Calculated properties

We ran PBE on orthorhombic ZrNbAu<sub>2</sub> (space group Amm2) and found that its cell volume per atom is 19 Å^3/atom.
When orthorhombic ordered GaP<sub>0.25</sub>As<sub>0.75</sub> (space group Amm2) ((001)-plane biaxial strain: +3%) is calculated with r2SCAN+rVV10, the cell volume per atom is 23 Å^3/atom.
We ran PBEsol on trigonal AgIr<sub>3</sub>Ni<sub>2</sub> (space group P3m1) and found that its cell volume per atom is 13 Å^3/atom.
In experiments on CdGa2Te4 (I-4), the volume is 31.32 Å³/atom (diffraction). When defect chalcopyrite cadmium gallium telluride is calculated with PBE, the cell volume per atom is 34 Å^3/atom.
We ran PBE on FeNiO2 (space group Fd-3m) (remark: not the ground state) and found that its cell volume per atom is 10 Å^3/atom.
When trigonal ordered ZnSe<sub>0.5</sub>Te<sub>0.5</sub> (space group P3m1) (uniaxially strained by -1.2% along [0001]) is calculated with r2SCAN, the cell volume per atom is 25 Å^3/atom.
When AgCu2AuSn2 (space group I4mm) is calculated with PET-OMat-S (machine-learned potential), the cell volume per atom is 19 Å^3/atom.
In experiments on unstrained CaTiO3 (Pnma), the volume is 11.17 Å³/atom (298 K, diffraction). When cubic perovskite calcium titanium trioxide ((001)-plane biaxial strain: -1%) is calculated with PBE, the cell volume per atom is 12 Å^3/atom.
We ran PBEsol on AsTe (space group Fm-3m) (-1% biaxial strain in the (111) plane) and found that its cell volume per atom is 25 Å^3/atom.
As measured, PtSe2 (P-3m1) has a volume of 20.18 Å³/atom (diffraction). We ran LDA on CdI2-type platinum(IV) selenide and found that its cell volume per atom is 19 Å^3/atom.
When orthorhombic Hf<sub>3</sub>Ge<sub>3</sub>N<sub>8</sub> (space group Imm2) is calculated with PBEsol, the cell volume per atom is 12 Å^3/atom.
We ran PET-OMAD-S (machine-learned potential) on trigonal ordered MgS<sub>0.5</sub>Te<sub>0.5</sub> (space group P3m1) ((11-20)-plane biaxial strain: +2.4%) and found that its cell volume per atom is 28 Å^3/atom.
When trigonal HfZrVN<sub>3</sub> (space group P3m1) is calculated with PBEsol (remark: doubtful), the cell volume per atom is 11 Å^3/atom.
When monoclinic ordered Ge<sub>0.2</sub>Si<sub>0.8</sub> (space group C2/m) is calculated with PBEsol, the cell volume per atom is 21 Å^3/atom.
When unstrained TiAl2 (Cmmm) is measured, the volume is 16.09 Å³/atom (diffraction). We ran MEAM (force field) on TiAl2 (space group Cmmm) (-2.4% uniaxial strain along [100]) and found that its cell volume per atom is 16 Å^3/atom.
We ran PET-OMAD-S+D3(BJ) (machine-learned potential) on monoclinic InGa<sub>7</sub>Se<sub>4</sub>S<sub>4</sub> (space group Cm) (uniaxially strained by +1% along [010]) and found that its cell volume per atom is 22 Å^3/atom.